Within PBE, HgTe in F-43m (+0.8% uniaxial strain along [110]) is found to have a density of 7.373 g/cm³, a mean distance to the nearest neighbour of 2.883 Å, a shortest distance from Te to its first shell of neighbours of 2.883 Å, a longest distance from Te to its first shell of neighbours of 2.887 Å and a mean transverse strain of -0.266 %. When unstrained HgTe (F-43m) is measured, the density is 8.17 g/cm³. LiNbO3 in R3m was studied in PBEsol, where its density equals 3.997 g/cm³, its mean distance to the nearest neighbour equals 1.898 Å, its lattice constant a equals 5.507 Å, its lattice constant c equals 7.016 Å and its mean distance from the Li site to its 12 nearest neighbours equals 2.740 Å. When LiNbO3 (R3c) is measured, the density is 4.65 g/cm³ (congruent composition). Within PBE+D3(BJ), Cu2PbSiO4 in Pmmm is found to have a density of 7.912 g/cm³, a mean distance to the nearest neighbour of 2.075 Å, a lattice constant a of 2.734 Å, a lattice constant b of 4.594 Å, a lattice constant c of 7.126 Å and a mean distance from the Cu site to its 4 nearest neighbours of 2.245 Å. Within PBEsol, K2HgF2Cl2 in I4/mmm is found to have a density of 3.474 g/cm³, a mean distance to the nearest neighbour of 2.391 Å, a lattice constant a of 5.349 Å, a lattice constant c of 12.96 Å and a mean distance from the Hg site to its 2 nearest neighbours of 2.183 Å. Within PBEsol, Hf2CS MAX phase is found to have a density of 11.50 g/cm³, a mean distance to the nearest neighbour of 2.364 Å, a lattice constant a of 3.344 Å, a lattice constant c of 11.96 Å and a mean distance from the Hf site to its 3 nearest neighbours of 2.274 Å. As measured, it has a = 3.36, c = 11.99 Å (MAX phase). Within PBE, calcite-type scandium borate in R-3c is found to have a density of 3.364 g/cm³, a mean distance to the nearest neighbour of 1.538 Å, a lattice constant a of 4.792 Å, a lattice constant c of 15.46 Å and a mean distance from the Sc site to its 6 nearest neighbours of 2.143 Å. In the lab, ScBO3 (R-3c) shows a density of 3.45 g/cm³ (calcite type) and a = 4.75, c = 15.27 Å (calcite type). Within PBE, rock-salt tin selenide (biaxial ε∥ = -1.2%, (110) plane) is found to have a density of 6.000 g/cm³, a mean distance to the nearest neighbour of 2.992 Å, a shortest distance from Sn to its first shell of neighbours of 2.992 Å, a longest distance from Sn to its first shell of neighbours of 3.024 Å and a strain normal to the (110) plane of 0.871 %. In experiments on unstrained SnSe (Pnma), the density is 6.18 g/cm³ (theoretical (fully dense) density). Mn2RuCo in Pmmm was studied in LDA, where its density equals 9.981 g/cm³, its mean distance to the nearest neighbour equals 2.430 Å, its lattice constant a equals 2.725 Å, its lattice constant b equals 4.024 Å, its lattice constant c equals 4.095 Å and its mean distance from the Ru site to its 14 nearest neighbours equals 2.606 Å. Within PBEsol, nickel tantalate in P-1 is found to have a density of 7.842 g/cm³, a mean distance to the nearest neighbour of 1.848 Å, a lattice constant a of 4.979 Å, a lattice constant b of 7.382 Å, a lattice constant c of 9.168 Å and a mean distance from the Ta site to its first shell of neighbours of 1.877 Å. O'3-sodium nickel oxide in C2/m was studied in PBE (remark: not the ground state), where its density equals 4.611 g/cm³, its mean distance to the nearest neighbour equals 2.022 Å, its lattice constant a equals 5.471 Å, its lattice constant b equals 2.860 Å, its lattice constant c equals 5.614 Å and its β of the conventional cell equals 111.3 °. In the lab, NaNiO2 (C2/m) shows a density of 4.72 g/cm³ (monoclinic low-temperature form) and a = 5.321, b = 2.844, c = 5.582 Å (powder diffraction, on the paper's own axes). In3GaTe4 in Cm was studied in PBE+D3(BJ), where its density equals 5.671 g/cm³, its mean distance to the nearest neighbour equals 2.739 Å, its lattice constant a equals 17.35 Å, its lattice constant b equals 4.263 Å, its lattice constant c equals 7.392 Å and its β of the conventional cell equals 98.08 °. nickel germanide in Pm-3m was studied in PBEsol, where its density equals 8.669 g/cm³, its mean distance to the nearest neighbour equals 2.537 Å, its lattice constant a equals 2.930 Å and its mean distance from the Ge site to its 8 nearest neighbours equals 2.537 Å. Within LDA, Ba4HfSnO8 in C2/m is found to have a density of 7.217 g/cm³, a mean distance to the nearest neighbour of 2.218 Å, a lattice constant a of 13.89 Å, a lattice constant b of 4.119 Å, a lattice constant c of 8.202 Å and a β of the conventional cell of 107.2 °. Within PBEsol, NbAg in Cmme is found to have a density of 9.814 g/cm³, a mean distance to the nearest neighbour of 2.764 Å, a lattice constant a of 3.435 Å, a lattice constant b of 4.331 Å, a lattice constant c of 9.133 Å and a mean distance from the Nb site to its 14 nearest neighbours of 2.996 Å. ordered Sn0.25Ge0.75Te in Pm was studied in rev-vdW-DF2, where its density equals 6.046 g/cm³, its mean distance to the nearest neighbour equals 2.814 Å, its lattice constant a equals 4.573 Å, its lattice constant b equals 4.269 Å, its lattice constant c equals 11.92 Å and its β of the conventional cell equals 91.13 °. Within PBEsol, Mn2Co3Pt in Cmmm is found to have a density of 11.34 g/cm³, a mean distance to the nearest neighbour of 2.431 Å, a lattice constant a of 4.079 Å, a lattice constant b of 12.15 Å, a lattice constant c of 2.848 Å and a mean distance from the Mn site to its 14 nearest neighbours of 2.637 Å. Within PBEsol, CaZn2S2Se in P3m1 is found to have a density of 3.682 g/cm³, a mean distance to the nearest neighbour of 2.388 Å, a lattice constant a of 4.004 Å, a lattice constant c of 10.20 Å and a mean distance from the Ca site to its 4 nearest neighbours of 2.664 Å. Within rVV10, cobalt phosphorus trisulfide in C2/m is found to have a density of 3.422 g/cm³, a mean distance to the nearest neighbour of 2.149 Å, a lattice constant a of 5.823 Å, a lattice constant b of 10.10 Å, a lattice constant c of 6.454 Å and a β of the conventional cell of 107.8 °. As measured, it has a = 5.901 Å (on the paper's own axes). Within PBE, zinc-blende boron phosphide (biaxial ε∥ = +0.8%, (001) plane) is found to have a density of 2.917 g/cm³, a mean distance to the nearest neighbour of 1.977 Å, a shortest distance from P to its first shell of neighbours of 1.977 Å, a longest distance from P to its first shell of neighbours of 1.977 Å and a strain normal to the (001) plane of -0.344 %. When unstrained BP (cubic, F-43m) is measured, the density is 2.9 g/cm³ (298 K). ordered AlP0.6As0.4 in R3m was studied in PBE, where its density equals 2.864 g/cm³, its mean distance to the nearest neighbour equals 2.406 Å, its lattice constant a equals 3.956 Å, its lattice constant c equals 48.47 Å and its mean distance from the Al site to its 4 nearest neighbours equals 2.423 Å. Li2C3 in C2/m was studied in PBE+D3(BJ), where its density equals 1.815 g/cm³, its mean distance to the nearest neighbour equals 1.697 Å, its lattice constant a equals 5.385 Å, its lattice constant b equals 12.63 Å, its lattice constant c equals 3.326 Å and its β of the conventional cell equals 126.2 °. bismuth arsenate in P-4m2 was studied in PBE, where its density equals 7.254 g/cm³, its mean distance to the nearest neighbour equals 2.059 Å, its lattice constant a equals 3.645 Å, its lattice constant c equals 5.995 Å and its mean distance from the As site to its 4 nearest neighbours equals 1.996 Å. When BiAsO4 (phase not stated) is measured, the density is 7.14 g/cm³. Within PBEsol, InBiNi2O6 in R3 is found to have a density of 8.312 g/cm³, a mean distance to the nearest neighbour of 1.994 Å, a lattice constant a of 5.314 Å, a lattice constant c of 13.17 Å and a mean distance from the Bi site to its 6 nearest neighbours of 2.333 Å. Within PBEsol, MgZnO2 in P3m1 is found to have a density of 4.269 g/cm³, a mean distance to the nearest neighbour of 1.972 Å, a lattice constant a of 3.263 Å, a lattice constant c of 15.40 Å and a mean distance from the Mg site to its 4 nearest neighbours of 1.972 Å. CsCuZrN2 in P-4m2 was studied in PBEsol, where its density equals 5.413 g/cm³, its mean distance to the nearest neighbour equals 2.312 Å, its lattice constant a equals 3.780 Å, its lattice constant c equals 6.777 Å and its mean distance from the Zr site to its 4 nearest neighbours equals 2.122 Å. NbZr2O6 in P-3m1 was studied in r2SCAN, where its density equals 6.368 g/cm³, its mean distance to the nearest neighbour equals 2.173 Å, its lattice constant a equals 3.573 Å, its lattice constant c equals 8.758 Å and its mean distance from the Nb site to its 8 nearest neighbours equals 2.164 Å. Within PBEsol, antifluorite Rb2S in Fm-3m is found to have a density of 2.978 g/cm³, a mean distance to the nearest neighbour of 3.325 Å, a lattice constant a of 7.679 Å and a mean distance from the S site to its 8 nearest neighbours of 3.325 Å. Experimentally, Rb2S (Fm-3m) has a density of 2.912 g/cm³ (C1) and a = 7.65 Å. Within PBEsol, NaCl-type zinc telluride (remark: doubtful) is found to have a density of 7.062 g/cm³, a mean distance to the nearest neighbour of 2.831 Å and a mean distance from the Zn site to its 6 nearest neighbours of 2.831 Å. Experiment gives ZnTe (zincblende, F-43m) a density of 5.72 g/cm³ (300 K). AuCu2AsTe4 in P-42m was studied in PBE, where its density equals 6.558 g/cm³, its mean distance to the nearest neighbour equals 2.618 Å, its lattice constant a equals 6.140 Å, its lattice constant c equals 6.107 Å and its mean distance from the Te site to its 4 nearest neighbours equals 2.656 Å. wurtzite indium antimonide (input geometry: Cmc2_1, No. 36) was studied in PBE, where its density equals 5.377 g/cm³, its mean distance to the nearest neighbour equals 2.871 Å, its lattice constant a equals 4.681 Å, its lattice constant c equals 7.699 Å and its shortest distance from In to another atom equals 2.871 Å. As measured, InSb (P63mc) has a = 4.571, c = 7.522 Å (nanostructure, X-ray diffraction). As measured, InSb (cubic, F-43m) has a density of 5.775 g/cm³ (300 K). ordered Sc0.75Al0.25N in P2/c was studied in PBEsol, where its density equals 4.294 g/cm³, its mean distance to the nearest neighbour equals 2.155 Å, its lattice constant a equals 5.355 Å, its lattice constant b equals 6.211 Å, its lattice constant c equals 5.368 Å and its β of the conventional cell equals 109.3 °. MgSc2SiO6 in P-6m2 was studied in PBE, where its density equals 3.595 g/cm³, its mean distance to the nearest neighbour equals 1.890 Å, its lattice constant a equals 3.358 Å, its lattice constant c equals 11.27 Å and its mean distance from the Sc site to its 3 nearest neighbours equals 2.032 Å.